r2SCAN+rVV10 predicts that IrSi3 (P6_3mc) has a cohesive energy of 5.41 eV per atom.
GGA-PBEsol gives alpha-Mg2O4Si a heat of formation of -2.89 eV per atom. Experiment gives it a formation enthalpy of -2170.4 kJ/mol, or -3.2135 eV/atom (olivine, 298.15 K).
optB86b-vdW predicts that AgNbO3 (Pbcm) has a volume per atom of 12.2 Å3/atom. Experiment gives it a volume of 12.15 Å³/atom (292 K, diffraction).
LAK predicts that InPS4 (I-4) has a volume per atom of 25.5 Å3/atom. In the lab, it shows a volume of 23.87 Å³/atom (diffraction).
SCAN gives MoPt2-type Pt2V a heat of formation of -0.73 eV per atom. Experiment gives it a formation enthalpy of -111.6 kJ/mol (direct synthesis calorimetry at 1473 K).
r2SCAN+D3 gives cubic AsB (remark: of the electrons alone, at long wavelengths) a n of 3.04 and an optical anisotropy Δn of 0.000. Experimentally, it has a refractive index of 3.04 (at 908 nm, Fabry-Perot interference).
B3LYP predicts that orthorhombic GeN2Zn (Pna2_1) has an a-axis lattice constant of 5.506 Å, a unit-cell parameter b of 6.494 Å and a c of 5.239 Å. In the lab, it shows a = 5.467, b = 6.446, c = 5.191 Å (powder XRD, on the paper's own axes).
BEEF-vdW gives Al6BeO10 (P2_1/c) a volume per atom of 9.0 Å3/atom.
BLYP gives scheelite GeO4Zr a shear modulus of a randomly oriented polycrystal of 81.1 GPa, an aggregate Young's modulus of 213 GPa, an isotropic Poisson's ratio of 0.310, an elastic stiffness c11 of 362 GPa, an elastic stiffness c12 of 151 GPa and an elastic stiffness c13 of 114 GPa.
vdW-DF3-opt2 predicts that half-Heusler HfNiSn (F-43m) has a bulk modulus of 135 GPa.
revPBE predicts that Cr2O3 (R-3c) has a bulk modulus of 196 GPa. In the lab, it shows a bulk modulus of 238 GPa (eskolaite (corundum), 298 K, isothermal, K' fixed at 4).
PET-OMATPES (a learned potential that was trained on r2SCAN), at its own relaxed structure and not DFT's gives wurtzite GaN (P63mc) a heat of formation of -0.63 eV per atom. Experimentally, it has a formation enthalpy of -130 kJ/mol, or -0.67 eV per atom (a quantity whose measured values have been debated).
PBE+D3 predicts that cubic Laves phase HoPt2 has a volume per atom of 18.2 Å3/atom. As measured, HoPt2 (Fd-3m) has a volume of 18.23 Å³/atom (diffraction).
PBE0 gives GeP4Rb4Se12 (Pca2_1) an a-axis lattice constant of 14.826 Å, a unit-cell parameter b of 7.595 Å and a c of 24.769 Å. In the lab, it shows a = 14.188, b = 7.357, c = 24.291 Å (293 K, diffraction, on the paper's own axes).
BEEF-vdW predicts that N5Ta3 (Cmcm) has a heat of formation of -0.98 eV per atom. When it is measured, the formation enthalpy is -849.8 kJ/mol (powder, high-temperature oxide melt drop solution calorimetry).
RPBE predicts that CdCl2 (R-3m) (remark: it relaxed far from the starting structure) has a highest Γ phonon frequency (with NAC) of 211 cm⁻¹.